Simulation summary

Calculations on Pd2Mn (Pnma, #62) with DFT-r2SCAN yield an elongation of the equilibrium shape of 1.01, a flatness of the equilibrium shape of 1.01, a share of the equilibrium shape on its main form of face of 31 %, a mean surface energy of the equilibrium shape of 1.63 J/m², a formation energy of a 5 nm particle of -0.261 eV per atom and a sphericity of the equilibrium shape of 0.94.
With optB86b-vdW, we obtain for tellurobismuthite (Bi2Te3) a volume of 35 Å³ per atom. Experimentally, it has a volume of 33.95 Å³/atom (diffraction).